Simulation summary

PBE predicts that Li2CoCl4 (Cmmm) (+1.6% uniaxial strain along [100]) has a theoretical VBM–CBM gap of 0.2 eV.

r2SCAN+rVV10 gives Ba2AlTaO6 (Fm-3m) (remark: doubtful) a harmonic mean of the directional hole effective masses of 1.214 mₑ.

SevenNet-l3i5+D3(BJ) (machine-learned potential) gives F₂HfI₂ (Cmmm) (+1.6% uniaxial strain along [100]) a volume of 32 A^3/atom.

GFN1-xTB (tight binding) gives B1 CTi (remark: without LO-TO splitting) a highest-frequency Γ mode without LO–TO splitting of 380 cm⁻¹.

LDA gives GaInS₃ (R32) a volume of 20 A^3/atom.

PBEsol gives L12 Co₃Nb (Pm-3m) a mean density of states in a window of roughly ±0.2 eV centred on EF of 0.991 states/eV per atom, an average electron speed at the Fermi level of 2.664 10⁵ m/s, a Hill-averaged shear modulus GH of 142.8 GPa, a VRH Young's modulus of 362.5 GPa, an elastic stiffness c11 of 399.4 GPa and an elastic stiffness c12 of 193.2 GPa.

Measurements on Cl3Fe (R-3) at ambient pressure find a volume of 23.04 Å³/atom (diffraction). SevenNet-0 (machine-learned potential) gives Cl₃Fe (Pm-3m) (at 8 GPa) a volume of 20 A^3/atom.

MACE-MPA-0 (machine-learned potential) gives ordered Mg₀.₂₅Cd₀.₇₅Se (P3m1) a B0 of 41 GPa.

r²SCAN predicts that ordered W₀.₃₇₅Mo₀.₆₂₅ (Cmm2) has a first-shell W bond distance (max.) of 2.746 angstrom.

PBE gives B20 OsSi (remark: without LO-TO splitting) a highest-frequency Γ mode without LO–TO splitting of 476 cm⁻¹.

LDA predicts that MgCdZn2O4 (P3m1) (P3m1 order with 10% unlike pairs) has an E_form of -1.7 eV atom⁻¹.

r2SCAN+rVV10 gives AgCrTe2 (R3m) (+1% biaxial strain in the (0001) plane) a largest on-site spin moment of 3.205 μB, a strain energy of 1.250 meV atom⁻¹ and an average in-plane stress (σxx + σyy)/2 (tensile > 0) of 0.771 GPa.

MS2 predicts that IrMoRu₅W (Amm2) (+2.4% shear strain between [100] and [001]) has a theoretical VBM–CBM gap of 0.0 eV.

rev-vdW-DF2 gives CaFe₄Zr (F-43m) a mean density of states in a window of roughly ±0.2 eV centred on EF of 0.762 states/eV per atom, a spin polarization P close to the Fermi level of 10.86 % and a largest on-site spin moment of 1.579 μB.

PBE gives In₃N₇Sc₄ (R-3m) (R-3m order with 29% unlike pairs) a theoretical lowest direct bandgap of 1.615 eV.

LDA gives Rb2PdTe2 (Immm) a first-shell Pd bond distance (max.) of 2.610 angstrom.